At the optB88-vdW level, ordered Ba0.25Sr0.75PdTe [C2, #5] shows a calculated energy band gap of 0.29 eV.
At the vdW-DF2 level, ZrPt6Zn5(010) [Cmmm, #65] (6.0-Å-thick slab) shows a calculated energy band gap of 0.00 eV.
At the r²SCAN level, SrPbSn2O6 [I-42m] shows a calculated energy band gap of 2.21 eV.
At the HSE level, ordered CdSe0.8Te0.2(100) [I-4, #82] (19.5-Å-thick slab) shows a calculated energy band gap of 1.36 eV. In experiments on CdSe0.8Te0.2 (alloy, P63mc), the band gap is 1.56 eV (film, optical absorption).
According to HSE, Ca6ZnAl(100) [I4/mmm, #139] (5.3-Å-thick slab) has a calculated energy band gap of 0.00 eV.
At the DFT-LDA level, RuIr [I4_1/amd, #141] shows a calculated energy band gap of 0.00 eV.
At the HSE06+D3 level, 16H polytype of cadmium diiodide [P6_3mc, #186] shows a calculated energy band gap of 3.28 eV. In the lab, CdI2 (P-3m1) shows a band gap of 3.48 eV (an indirect gap, at 77 K, by optical absorption, on a single crystal).
At the HSE level, Cs3Cl2Br(11-20) [P-3m1, #164] (12.4-Å-thick slab) shows a calculated energy band gap of 4.93 eV.
According to HSE, Ta3Co2Cu [P4/mmm, #123] has a calculated energy band gap of 0.00 eV.
According to GGA-PBEsol, Co7Ge3(110) [C2/m, #12] (14.3-Å-thick slab) has a calculated energy band gap of 0.00 eV.
At the HISS+SOC level, CaZnSbH(11-20) [R-3m, #166] (10.8-Å-thick slab) shows a calculated energy band gap of 1.60 eV.
According to HISS, LaPdIn4(110) [Cmcm, #63] (13.2-Å-thick slab) has a calculated energy band gap of 0.00 eV.
At the HSE level, the (110) surface of Ti2CrCo [P4/mmm] (4.2 Å film) shows a calculated energy band gap of 0.00 eV.
According to HSE, a (101) film of Ta3WMn2 (about 12 Å thick ({310} on the underlying cubic axes)) has a calculated energy band gap of 0.00 eV.
At the HSE level, Pt3Ge2Si2 [C2/m] shows a calculated energy band gap of 0.00 eV.
At the r²SCAN level, UPt [R-3m, #166] shows a calculated energy band gap of 0.00 eV. When UPt (phase not stated) is measured, the band gap is 0 eV (a metal, no gap).